1. TlBiSeTe in R3m, rhombohedral: HSE06@PBE computed min. direct gap 0.432 eV
2. SnGe4SeTe4 in Cm, neutral Sn-on-Ge antisite (site 1 of 4), 30-atom cell: DFT-HSE06 computed largest spacing between adjacent energy levels near the Fermi level 0.794 eV, computed energy gap between occupied and unoccupied states 0.794 eV
3. GaAlNAs in R3m, neutral Al vacancy, 28-atom cell, from the pure elements: PET-OMAD-S (machine-learned potential) defect formation energy 1.21 eV
4. MnAlO$_3$ in P$\bar{1}$, triclinic, neutral Al-site vacancy, supercell of 30 atoms: PBE+U total magnetic moment per cell 1 Bohr magnetons, largest local spin magnetic moment μ$_{spin}$ 3.725 Bohr magnetons
5. BST 50/50 in Amm2, orthorhombic, substitutional N impurity at the O site (site 3 of 3), with 16.7% nitrogen: DFT-r2SCAN total magnetic moment per cell 1 Bohr magnetons, largest local spin magnetic moment μ$_{spin}$ 0.611 Bohr magnetons
6. rhombohedral dibismuth triselenide, two-dimensional (2D) nanosheet, thickness 1 layer: PBEsol+D3 EA 5.11 eV
7. InCu$_3$O$_2$ (0001) surface in R$\bar{3}$m, rhombohedral, 6.5 Å thick film: DFT-PBE nearest-neighbor distance averaged over all atoms 1.939 Å, vertical distance between the film's topmost and bottommost nuclei 3.996 Å, smallest interatomic separation 1.844 Å
8. β-tritin tetranitride (0001) surface, 6.9 Å thick film: BLYP ionization energy 5.65 eV; vs experiment: Sn3N4 (Fd-3m): ionisation energy = 5.9 eV (film)
9. TiRuO$_4$ in P$\bar{4}$2$_1$m, tetragonal: MACE-MPA-0 (machine-learned potential) V/N 10.8 Å3/atom
10. nickel monosilicide in Pmmn, orthorhombic, +0.75% biaxial strain in the (001) plane: DFT-PBE lattice parameter a 3.055 Å, lattice parameter b 3.296 Å, lattice constant c 4.700 Å; vs experiment: NiSi (Pmmn): a = 3.021 Å (synchrotron powder XRD, on the paper's own axes)
11. Hf$_2$TiSnO$_8$ in P2, monoclinic, substitutional H impurity at the O site (site 4 of 4), 1 out of 32: DFT-PBE total magnetic moment per cell 1 Bohr magnetons, largest local spin magnetic moment μ$_{spin}$ 0.248 Bohr magnetons
12. InGaAl2Sb4 in Pm: DFT-r2SCAN effective mass of electrons 0.07 m_0
13. dipotassium hexachlorotungstate in Fm$\bar{3}$m, cubic, substitutional Cs impurity at the K site, 1 out of 8: DFT-PBE (remark: doubtful) N(E) within ~0.4 eV of E$_F$ 0.781 states/eV per atom
14. In$_2$GaSbAs$_2$ (11$\bar{2}$0) surface in P3m1, trigonal, 8.6 Å thick film: DFT-PBEsol nearest-neighbor distance averaged over all atoms 2.580 Å, vertical distance between the film's topmost and bottommost nuclei 7.643 Å, smallest interatomic separation 2.463 Å
15. MnCo (110) surface in Pm$\bar{3}$m, cubic, 6.0 Å thick film: optB86b-vdW magnetic moment 1.94 Bohr magnetons per atom
16. Ta$_2$Se$_5$ in Pmmn, orthorhombic, two-dimensional (2D) nanosheet, 2 ML: PBE+D3(BJ) cleavage energy 0.31 J m⁻²
17. alpha-gallium sesquioxide: DFT-PBEsol computed electronic band gap 2.71 eV; vs experiment: band gap = 5.1 eV (α, corundum)
18. L21 LaAg$_2$In: PET-MAD-S 1.6 (machine-learned potential) V/N 23.3 Å3/atom; vs experiment: volume = 22.90 Å³/atom (diffraction)
19. PtNiSi$_2$ (010) surface in Pmc2$_1$, orthorhombic, 5.9 Å thick film: r2SCAN+rVV10+SOC (remark: doubtful: it includes the strain energy of another functional's geometry) surface energy 2.45 J m⁻²
20. tetragonal tungsten silicide (001) surface in I4/mmm, tetragonal, 11.7 Å thick film: SevenNet-0 (machine-learned potential) surface energy 1.14 J m⁻²
21. beta-Si3N4 in P63/m, (0001) surface, 7.3 Å film: HSE06@PBE ionization energy 6.67 eV
22. α-quartz germanium(IV) oxide, substitutional Al impurity at the Ge site, with 16.7% aluminum: DFT-PBEsol total magnetic moment per cell 1 Bohr magnetons, largest local spin magnetic moment μ$_{spin}$ 0.227 Bohr magnetons
23. NiSeS (001) surface in P2$_1$/c, monoclinic, 8.6 Å thick film: DFT-PBE vacuum work function 4.69 eV
24. WGeSi in C2/m, monoclinic: DFT-PBEsol lattice parameter a 8.638 Å, lattice parameter b 3.258 Å, lattice constant c 6.520 Å